Calculated properties

| formula | space group | functional | result | experimental value |
|---|---|---|---|---|
| C9H10ClNO3S | #2 | r2SCAN+rVV10 | valence-band separation Ev1 − Ev2 0.21 eV | - |
| intermetallic NbNi7Pt4 | #2 | DFT (r2SCAN) | NN Ni–Pt separation 2.51 Å; nearest-neighbour spacing d(Ni–Ni) 2.54 Å; NN Nb–Ni separation 2.56 Å | - |
| intermetallic LaFe4Sn6 | #121 | DFT (r2SCAN) | La 5d orbital occupancy per atom 2.3; centroid of the occupied La 5d PDOS (EF = 0) -2.66 eV; La 4f orbital occupancy per atom 0.2; centroid of the occupied La 4f PDOS (EF = 0) -1.31 eV; Fe 3d orbital occupancy per atom 6.8; centroid of the occupied Fe 3d PDOS (EF = 0) -2.78 eV | - |
| intermetallic Mg5WRh6 | #71 | DFT (r2SCAN) | calculated band gap in the presence of spin-orbit coupling 0.00 eV | - |
| intermetallic Mg7Bi | #225 | DFT (r2SCAN) | E_form 0.0 eV/atom | - |
| BaBiTe2F | #129 | r2SCAN+rVV10 | Ba 5p orbital occupancy per atom 6.0; VBM-referenced center of mass of the occupied Ba 5p partial DOS -12.19 eV; Bi 6s orbital occupancy per atom 1.9; VBM-referenced center of mass of the occupied Bi 6s partial DOS -10.74 eV; Bi 6p orbital occupancy per atom 2.5; VBM-referenced center of mass of the occupied Bi 6p partial DOS -3.18 eV | - |
| C6H16N6O6 | #14 | r2SCAN+rVV10 | cell volume per atom 8 A^3/atom | volume = 8.92 Å³/atom (diffraction) |
| NbVW2 | Immm | DFT (r2SCAN) | Nb 4d orbital occupancy per atom 4.3; centroid of the occupied Nb 4d PDOS (EF = 0) -2.07 eV; V 3d orbital occupancy per atom 3.9; centroid of the occupied V 3d PDOS (EF = 0) -1.38 eV; W 5d orbital occupancy per atom 5.0; centroid of the occupied W 5d PDOS (EF = 0) -2.31 eV | - |
| Sb2Se | #35 | r2SCAN+rVV10 | Sb 5s PDOS at EF (states/eV/Sb atom) 0.054; Sb 5p PDOS at EF (states/eV/Sb atom) 0.34; Se 4p PDOS at EF (states/eV/Se atom) 0.19 | - |
| francium thallium gallium chloride Fr2TlGaCl6 | #225 | r2SCAN+rVV10 | NN Ga–Cl separation 2.37 Å; NN Tl–Cl separation 3.00 Å; NN Fr–Cl separation 3.81 Å | - |
| intermetallic Mn4Pd5Cu | #47 | DFT (r2SCAN) | average Bader volume per Mn atom 11.3 Å3; average Bader volume per Pd atom 17.5 Å3; average Bader volume per Cu atom 11.8 Å3 | - |
| calcium nickel rhodium boride Ca2NiRh4B4 | #69 | DFT (r2SCAN) | unscreened plasma frequency 2.12 eV; rms Fermi velocity ⟨v_F²⟩^(1/2) 4.75 ×10⁵ m/s; λ × ρ0 54.3 ×10⁻¹⁶ Ω m²; minimum plasma frequency 2.03 eV; max. plasma freq. 2.23 eV; ρ × λ (best axis) 47.5 ×10⁻¹⁶ Ω m² | - |
| intermetallic Ti4MnGa3 | #25 | DFT (r2SCAN) | unscreened plasma frequency 2.94 eV; rms Fermi velocity ⟨v_F²⟩^(1/2) 2.83 ×10⁵ m/s; λ × ρ0 17.6 ×10⁻¹⁶ Ω m²; minimum plasma frequency 0.88 eV; max. plasma freq. 4.53 eV; ρ × λ (best axis) 7.96 ×10⁻¹⁶ Ω m² | - |
| cesium rubidium indium chloride Cs3Rb2InCl6 | #12 | r2SCAN+SOC | SOC-corrected r2SCAN band gap 3.64 eV | - |
| manganese tin selenide MnSn2Se3 | #62 | DFT (r2SCAN) | average spin moment ms per Mn site including the moments it induces 4.9 μ_B | - |
| intermetallic ScCrPd6 | #123 | DFT (r2SCAN) | Sc 3d orbital occupancy per atom 1.7; centroid of the occupied Sc 3d PDOS (EF = 0) -2.76 eV; Cr 3d orbital occupancy per atom 4.8; centroid of the occupied Cr 3d PDOS (EF = 0) -1.74 eV; Pd 4d orbital occupancy per atom 9.3; centroid of the occupied Pd 4d PDOS (EF = 0) -2.79 eV | - |